Within SevenNet-l3i5 (machine-learned potential), BaO6Ru2Sr in Amm2, No. 38 (uniaxial strain ∥ [100]: +2.4%) is found to have a volume of 13.2 Å³ per atom. Within DFT (PBE), As4BrKO6 in P6/mmm, No. 191 is found to have a volume of 19.2 Å³ per atom. In experiments on it, the volume is 17.86 Å³/atom (diffraction).